Simulation summary

## BaPtF [R-3m]
GGA-PBEsol results
m_e*: 0.32 m_0

## TeSbI [P3m1]
rVV10 results
remark: without LO-TO splitting
highest-frequency Γ mode without LO–TO splitting: 167 cm⁻¹

## spinel Ni₂GeO₄, (001)-plane biaxial strain: +2%
mTASK results
largest atomic spin magnetic moment: 1.735 Bohr magnetons
experimental value: unstrained Ni2GeO4 (spinel, Fd-3m): ordered moment = 2.2 μB (for Ni, neutron diffraction)

## Cu₂SnCl₆ [R3], (0001)-plane biaxial strain: +3%, cell clamped out of plane
r2SCAN+D3(BJ) results
lowest ω_opt(Γ) (< 0 if imaginary): 60.63 cm⁻¹

## K2ZrCl2I4 [C2/m]
r²SCAN results
D_calc: 3.638 g/cm3
mean nearest-neighbour (NN) spacing: 2.818 Å
lattice parameter a: 13.01 Å
cell length b: 8.208 Å
c: 8.138 Å
conventional unit cell angle β: 128.2 deg

## GeCu [P63/mmc]
TM results
atomic volume: 14.8 Å^3/atom

## TaMoZn₄ [F4̄3m]
HSE06 results
remark: doubtful: it includes the strain energy of another functional's geometry
E_f: -0.07 eV per atom

## MgSn₂O₅ [Cmcm]
r²SCAN results
atomic volume: 13.0 Å^3/atom

## CsPbInCl₆ [P312]
r2SCAN+rVV10 results
E_f: -1.65 eV per atom

## Cs2Se [Fm-3m]
revM11 results
computed direct band gap: 6.301 eV

## PbSi₂ [P2/m], with the lattice vectors of SnSi₂
GGA-PBEsol results
DOS near E_F (about ±0.4 eV): 0.197 states/eV per atom

## HfVN₂ [P6̄]
GGA-PBEsol results
lowest ω_opt(Γ) (< 0 if imaginary): 135.4 cm⁻¹
phonon-limited in-plane resistivity ρ_ab at 300 K: 40.81 μΩ-cm
ρ_ph(300 K) along c: 70.14 μΩ-cm
electron-phonon coupling constant λ: 0.399
average distance an electron travels between collisions at 300 K: 2.929 nm

## pyrochlore In₂Ge₂O₇
HSE06 results
E_f: -1.66 eV per atom

## B4 ZnO, strained +1.5% in shear between [11̄00] and [112̄0]
BLYP results
remark: without LO-TO splitting
highest-frequency Γ mode without LO–TO splitting: 514 cm⁻¹
experimental value: unstrained ZnO (P63mc): highest zone-centre phonon = 551.7 cm⁻¹ (single crystal, 10 K, inelastic neutron scattering)

## ScZnGaAl [Pmmm]
r²SCAN results
DOS near E_F (about ±0.2 eV): 0.280 states/eV per atom
average electron speed at the Fermi level: 8.132 10⁵ m/s

## GaBN₂ [P4̄m2]
HSE06 results
atomic volume: 8.3 Å^3/atom

## GaB3N4 [Pm]
HSE06 results
lowest ω_opt(Γ) (< 0 if imaginary): 207.4 cm⁻¹

## Ba2SrZrAl2O9 [P-3m1]
MACE-MPA-0 (machine-learned potential) results
E_f: -2.91 eV per atom

## ZrSnO4 [Cmmm], at 4 GPa
HSE06 results
computed direct band gap: 4.086 eV

## Hf₂Ti₂SSe₇ [P3m1], (0001)-plane biaxial strain: -1%
r²SCAN results
computed VBM–CBM gap: 0.00 eV

## ScPdAs [F4̄3m]
HSE06 results
computed VBM–CBM gap: 0.79 eV

## Cu₃AgSi₂Se₆ [P1]
r²SCAN results
m_e*: 0.13 m_0

## Cu₂MnSiSe₄ [I4̄2m], (001)-plane biaxial strain: +1.6%, cell clamped out of plane
M06-SX results
computed VBM–CBM gap: 1.97 eV

## RbBaSbCl6 [P312]
r2SCAN0 results
computed direct band gap: 5.382 eV

## YAgSe2 [C2], on the lattice of YAgS2
vdW-DF-cx results
computed VBM–CBM gap: 0.58 eV

## Pb4GeSn3 [P-43m]
GGA-PBEsol results
bulk modulus B_0: 36 GPa

## Li₃HF₂ [C2/c]
LDA results
isotropic aggregate V_P: 8.076 km/s
shear sound speed (polycrystalline): 5.015 km/s
Debye temperature from elastic constants: 831.1 K

## MnTe [Cmc2₁], uniaxial strain ε = +0.8% along [100]
PBE0-1/3 results
computed VBM–CBM gap: 4.30 eV
experimental value: unstrained MnTe (hexagonal, P63/mmc): optical gap = 1.25 eV (300 K, optical absorption and reflection)

## HfTa₂C₃ [Immm]
HSE06 results
computed VBM–CBM gap: 0.00 eV

## WPt3 [Pm-3m], on the lattice of WNi3
GGA-PBEsol results
DOS near E_F (about ±0.2 eV): 1.054 states/eV per atom
average electron speed at the Fermi level: 4.250 10⁵ m/s

## KNa₂ZnH₅ [Immm]
GGA-PBEsol results
m_e*: 0.35 m_0

## Cu₂HgBr₂I₂ [P1]
GFN1-xTB (tight binding) results
bulk modulus B_0: 20 GPa